First-principles data

Within MACE-MPA-0 (machine-learned potential), ScInGa2O6 in R3 is found to have a bulk modulus B0 of 159 GPa.
Within PBEsol, Hf3VO8 in Cmmm is found to have a magnetization M of 0.08 Bohr magnetons per atom.
PdIn in Pm-3m was studied in PBEsol (remark: without LO-TO splitting), where its highest-frequency Γ mode without LO–TO splitting equals 145 cm⁻¹.
A 2D sheet of CuO was studied in LDA (remark: without LO-TO splitting), where its highest-frequency Γ mode without LO–TO splitting equals 552 cm⁻¹.
Within PBEsol, Hg4SSe3 in Pm (remark: doubtful) is found to have a G_VRH of 13.71 GPa, a Hill Young's modulus EH of 37.85 GPa, an isotropic Poisson ratio (VRH) of 0.380, a longitudinal sound velocity vl (polycrystalline) of 2.998 km/s, an aggregate shear-wave velocity VS of 1.317 km/s and a Debye characteristic temperature from elastic data of 145.6 K.
Within HSE06@PBE, AgYO2 in P6_3/mmc ((11-20)-plane biaxial strain: -0.5%) is found to have a calculated minimum direct energy gap of 4.373 eV.
Ni3Al2O6 in Pnnm was studied in PBE+U, where its volume per atom equals 10.9 Å³ per atom.
Within PBE+D3(BJ), Ga4Se3S in P3m1 is found to have a formation energy of -0.60 eV/atom.
Sr2ZrTiO6 in I4/m ((001)-plane biaxial strain: -0.75%) was studied in PBE, where its calculated bandgap equals 2.65 eV.
Within optB86b-vdW, Se in C2/m is found to have an average band velocity magnitude at EF of 5.615 10⁵ m/s and an energy relative to the P3221 phase of 103.2 meV per atom.
Within TPSS, Pb2ZrTiO6 in Fm-3m is found to have a calculated bandgap of 2.42 eV.
Within r2SCAN+rVV10, InN is found to have a volume per atom of 15.5 Å³ per atom. Experiment gives it a volume of 15.39 Å³/atom (diffraction).
ZnGeCSe in I2_12_12_1 ((100)-plane biaxial strain: +4.5%) was studied in SevenNet-l3i5 (machine-learned potential), where its volume per atom equals 18.2 Å³ per atom.
WO3 in Pm-3m (-3% uniaxial strain along [110]) was studied in r2SCAN (remark: doubtful), where its direction-averaged hole mass mh (harmonic mean) equals 1.638 mₑ.
spinel Co3O4 ((001)-plane biaxial strain: +3%) was studied in PBE (remark: doubtful), where its ΔE vs. the undeformed cell equals 6.876 meV per atom and its average in-plane stress (tensile positive) equals 4.543 GPa.
Within PBE, PdCu5 in C2/m (+0.8% biaxial strain in the (010) plane) is found to have a calculated bandgap of 0.00 eV.
AgGaSSe in Cc was studied in LDA, where its calculated bandgap equals 0.68 eV. In experiments on AgGaSSe (alloy, I-42d), the band gap is 2.33 eV (nanostructure, UV-vis absorption edge extrapolation).
Sr2HfSnO6 in I4/m (+2% uniaxial deformation along [110]) was studied in SevenNet-0+D3(BJ) (machine-learned potential), where its ΔE vs. the undeformed cell equals 3.561 meV per atom and its axial stress under uniaxial loading (tensile positive) equals 4.143 GPa.
Within PBE, fluorite-type NiSi2 is found to have a bulk modulus B0 of 145 GPa.
Sn5Ge5Si6 in Cm ((001)-plane biaxial strain: +0.75%) was studied in PBEsol, where its unit-cell parameter a equals 28.19 Å, its lattice parameter b equals 4.137 Å, its c equals 7.175 Å, its density ρ equals 4.622 g/cm^3, its average nearest-neighbor distance ⟨dNN⟩ equals 2.484 Å and its shortest center-to-vertex distance in the Sn coordination polyhedron equals 2.563 Å.
WC-type VC was studied in PBEsol, where its density of states within about 0.2 eV of the Fermi energy equals 0.848 states/eV per atom, its average band velocity magnitude at EF equals 2.584 10⁵ m/s, its spin polarization P close to the Fermi level equals -11.21 % and its largest single-site spin moment (m_max) equals 0.480 μ_B.
Within PBEsol, Ga2Al2SbAs3 in Amm2 is found to have an electron effective mass m* of 0.06 mₑ.
Within MACE-MPA-0+D3(BJ) (machine-learned potential), In5As3Sb2 in R3m is found to have a G_VRH of 17.09 GPa, a Hill Young's modulus EH of 45.95 GPa, a stiffness matrix element C11 of 79.64 GPa, a stiffness matrix element C12 of 37.94 GPa, a stiffness matrix element C13 of 32.03 GPa and a stiffness matrix element C33 of 80.41 GPa.
Within PBEsol, Ga8P7As in R3 ((0001)-plane biaxial strain: +2%, cell clamped out of plane) is found to have a ΔE vs. the undeformed cell of 8.077 meV per atom and an average in-plane stress (tensile positive) of 3.523 GPa.